Calculated properties

Formula, Symmetry, System, measured, Functional, Remark, Result
hexagonal gallium phosphide, -, -, -, DFT-r2SCAN, -, lowest q = 0 optical phonon frequency ν_opt (minus sign if imaginary) 87.10 cm^-1
monoclinic TaSbO5, Pm, -, -, DFT-HSE06, -, theoretical VBM–CBM gap 2.6 eV
TaNbSi2, R-3m, -, -, optB86b-vdW, -, theoretical VBM–CBM gap 0.0 eV
rhombohedral Li4MnCo3O8, R-3m, -3% biaxial strain in the (0001) plane, -, DFT-HSE06, -, net magnetic moment μ 0.1 μB/atom
tetragonal Ga2Al2PAs3, P-4m2, +1% biaxial strain in the (001) plane, -, r2SCAN+D3(BJ)-ATM, -, average high-frequency dielectric constant 9.445; directionally averaged long-wavelength refractive index 3.073
GeSi5C6, P3m1, -, -, GLLB-SC, -, theoretical VBM–CBM gap 2.9 eV
rhombohedral Co3Ni2Si10, R-3m, -1.6% biaxial strain in the (11-20) plane, -, MACE-MPA-0 (machine-learned potential), -, atomic volume 13 Å3/atom
cubic BaSrZr2O6, Fm-3m, -, -, DFT-PBEsol, -, theoretical Eg (direct) 3.234 eV
Sn2F3I, Cmcm, "+1% uniaxial strain along [100], other dimensions held", -, DFT-PBEsol, -, average nearest-neighbor distance 2.392 Å; smallest first-neighbour distance of iodine 3.498 Å; longest I–neighbour distance in the first coordination sphere 3.813 Å
monoclinic Rb4Cr2O5, Cm, -, -, DFT-r2SCAN, -, largest single-site spin moment (m_max) 2.550 Bohr magnetons
orthorhombic WMoS6, Amm2, "+4.5% biaxial strain in the (001) plane, other dimensions held", -, DFT-r2SCAN, doubtful, DOS within ~0.2 eV of EF 0.246 states/eV per atom
cubic Li2AgPd, Fm-3m, -, -, RPBE, -, E_f -0.4 eV/atom
TiSSe, -, "sheet, on the lattice of HfSSe", -, DFT (LDA), -, average nearest-neighbor distance 2.473 Å; out-of-plane distance between the outermost atoms 2.735 Å; average of the 6 shortest interatomic distances from the Ti site 2.502 Å
trigonal HfMoCN, P3m1, -, -, DFT (LDA), -, atomic volume 11 Å3/atom
InGaSe2, -, "sheet, +2.25% biaxial strain in its plane", -, DFT (LDA), -, lowest q = 0 optical phonon frequency ν_opt (minus sign if imaginary) 45.73 cm^-1
orthorhombic Y3Co6Sb5, Pmmn, -, -, DFT-PBE, -, lattice parameter along the a axis 4.231 Å; cell length b 12.55 Å; c 9.820 Å
tetragonal Sr2HfSnO6, P4/m, -, -, RPBE, -, atomic volume 14 Å3/atom
trigonal Cd2Zn2S3Se, P3m1, -, -, DFT-PBEsol, -, atomic volume 23 Å3/atom
tetragonal MnFe3, P4/mmm, -, -, DFT-PBE, -, E_f 0.0 eV/atom
In6AlSb7, I-4m2, -, -, DFT-PBE, doubtful: it includes the strain energy of another functional's geometry, E_f -0.1 eV/atom
orthorhombic Al2PAs, Ima2, -, -, DFT-r2SCAN, -, hole effective mass mh* harmonically averaged over directions 0.309 m_e; polycrystalline shear modulus in the Voigt-Reuss-Hill approximation 48.22 GPa; Hill Young's modulus EH 121.2 GPa; Γ-point frequency of the computational cell's topmost phonon branch 417.9 cm^-1; ΔE relative to the R3m configuration -0.734 meV/atom
Pd (palladium), -, -, "shear modulus = 43.44 GPa (fcc (A1)), Young's modulus = 121 GPa, C11 = 227.1 GPa (fcc, 298 K), C12 = 176.1 GPa (0 K, low-temperature limit)", DFT-PBE, -, DOS within ~0.2 eV of EF 2.228 states/eV per atom; mean Fermi speed 2.786 10⁵ m/s; polycrystalline shear modulus in the Voigt-Reuss-Hill approximation 43.12 GPa; Hill Young's modulus EH 119.2 GPa; elastic stiffness constant C11 201.6 GPa; elastic stiffness constant C12 153.0 GPa
berndtite (tin disulfide), P-3m1, "+1% biaxial strain in the (0001) plane, other dimensions held", -, DFT (LDA), -, elastic strain energy 2.108 meV/atom; mean in-plane normal stress in the tension-positive convention 1.630 GPa
monoclinic FeCoGeSi, P2_1, +1.5% biaxial strain in the (001) plane, -, DFT-PBE, -, lattice parameter along the a axis 4.612 Å; cell length b 4.613 Å; c 4.519 Å; theoretical density 7.444 g/cc; average nearest-neighbor distance 2.333 Å; smallest first-neighbour distance of silicon 2.309 Å